Compound & Space group & System & measured & Method & Remark & Result \\
\hline
C2 Nb6 P5 W1 & #156 & - & - & revTPSS & - & density of states within about 0.4 eV of the Fermi energy 0.366 states/eV per atom \\
ordered Hf$_{0.5}$Zr$_{0.5}$Si & #25 & - & - & r2SCAN meta-GGA & - & density of states within about 0.4 eV of the Fermi energy 0.361 states/eV per atom \\
C1 Cr1 N1 Ti1 & #8 & - & - & DFT (PBEsol) & - & density of states within about 0.4 eV of the Fermi energy 0.396 states/eV per atom; largest atomic spin magnetic moment 1.491 μB \\
C1 Ge2 Si2 Sn1 & #156 & uniaxially strained by -3% along [0001], zero transverse strain & - & DFT (PBEsol) & doubtful & density of states within about 0.4 eV of the Fermi energy 0.132 states/eV per atom \\
Co4 Ni1 Si4 V3 & #6 & - & - & WC & - & density of states within about 0.4 eV of the Fermi energy 0.924 states/eV per atom; degree of spin polarisation around E$_{F}$ 5.70 %; largest atomic spin magnetic moment 0.911 μB \\
As1 B3 Ga3 N5 & #156 & - & - & rSCAN & doubtful & density of states within about 0.4 eV of the Fermi energy 0.103 states/eV per atom \\
Be12 Hf1 & #139 & - & - & MS2 & - & density of states within about 0.4 eV of the Fermi energy 0.189 states/eV per atom \\
As2 Hf1 P2 Zr1 & #6 & ε_[100] = +1.2%, uniaxial & - & DFT (PBE) & - & density of states within about 0.4 eV of the Fermi energy 0.166 states/eV per atom; E(ε) − E(0) 1.343 meV/atom; uniaxial tensile stress (negative in compression) 2.071 GPa \\
Fe1 Mn1 Ni1 Pt1 & #47 & ε_[001] = +1.5%, uniaxial & - & DFT (PBEsol) & - & density of states within about 0.4 eV of the Fermi energy 0.910 states/eV per atom; largest atomic spin magnetic moment 3.106 μB; E(ε) − E(0) 1.695 meV/atom; uniaxial tensile stress (negative in compression) 3.142 GPa \\
FeI2 & P-3m1 & -1% uniaxial strain along [11-20] & unstrained FeI2 (P-3m1): ordered moment 3.7 μB (for Fe) & r2SCAN+rVV10 & - & density of states within about 0.4 eV of the Fermi energy 0.750 states/eV per atom; largest atomic spin magnetic moment 3.503 μB; E(ε) − E(0) 0.581 meV/atom; uniaxial tensile stress (negative in compression) -0.587 GPa \\
Ba1 Nb3 O9 Sr2 & #123 & biaxially strained by -2.25% in the (001) plane & - & DFT (PBEsol) & doubtful & density of states within about 0.4 eV of the Fermi energy 0.226 states/eV per atom; E(ε) − E(0) 17.90 meV/atom \\
B2 Mn1 & #191 & - & ordered moment 2.6 μB (powder, for Mn, neutron diffraction) & AM05 & - & density of states within about 0.4 eV of the Fermi energy 0.281 states/eV per atom; largest atomic spin magnetic moment 2.124 μB \\
ordered NiGe$_{0.125}$Si$_{0.875}$ & #6 & biaxially strained by -3% in the (100) plane & - & DFT (PBEsol) & - & density of states within about 0.4 eV of the Fermi energy 0.270 states/eV per atom; E(ε) − E(0) 19.40 meV/atom; half-trace of the in-plane stress tensor (compression negative) -8.578 GPa \\
CuAl$_{2}$O$_{4}$ spinel & - & - & - & r2SCAN meta-GGA & - & density of states within about 0.4 eV of the Fermi energy 0.424 states/eV per atom; degree of spin polarisation around E$_{F}$ -96.63 %; largest atomic spin magnetic moment 0.666 μB \\
WMoAl10 & P312 & - & - & DFT (PBE) & - & density of states within about 0.4 eV of the Fermi energy 0.194 states/eV per atom \\
AuCuSn2 & Imm2 & -1% biaxial strain in the (010) plane & - & DFT (PBEsol) & - & density of states within about 0.4 eV of the Fermi energy 0.344 states/eV per atom; E(ε) − E(0) 1.967 meV/atom; half-trace of the in-plane stress tensor (compression negative) -1.617 GPa \\
Al7 Ni1 Pt2 Ru4 & #99 & ε_[110] = -0.8%, uniaxial & - & r2SCAN meta-GGA & - & density of states within about 0.4 eV of the Fermi energy 0.416 states/eV per atom; E(ε) − E(0) 0.833 meV/atom; uniaxial tensile stress (negative in compression) -2.493 GPa \\
Au4 Cu3 Pd1 Sn4 & #12 & uniaxially strained by -3.6% along [001], zero transverse strain & - & DFT (PBE) & - & density of states within about 0.4 eV of the Fermi energy 0.328 states/eV per atom \\
Mo5 N6 Ta1 & #12 & under 2 GPa pressure & - & DFT (PBE) & - & density of states within about 0.4 eV of the Fermi energy 0.445 states/eV per atom \\
Bi1 Ge1 Sb1 Te4 & #12 & biaxially strained by -0.5% in the (010) plane & - & DFT (PBEsol) & doubtful: the average over energy may be far from the value at the Fermi level itself, and can even change the other way & density of states within about 0.4 eV of the Fermi energy 0.440 states/eV per atom \\
TiMn$_{2}$ Laves phase & - & biaxially strained by +1.2% in the (0001) plane & - & r2SCAN meta-GGA & - & density of states within about 0.4 eV of the Fermi energy 0.640 states/eV per atom; degree of spin polarisation around E$_{F}$ -22.61 %; largest atomic spin magnetic moment 3.421 μB; E(ε) − E(0) 4.614 meV/atom; half-trace of the in-plane stress tensor (compression negative) 3.134 GPa \\
Cd3 Mg1 O6 Sn2 & #99 & under 1.5 GPa pressure & - & rVV10 & doubtful & density of states within about 0.4 eV of the Fermi energy 0.069 states/eV per atom \\
Co8SiGe3 & P-6m2 & at 5 GPa & - & r2SCAN meta-GGA & - & density of states within about 0.4 eV of the Fermi energy 0.958 states/eV per atom \\
TiNbN2 & Imma & - & - & SCAN & - & density of states within about 0.4 eV of the Fermi energy 0.426 states/eV per atom \\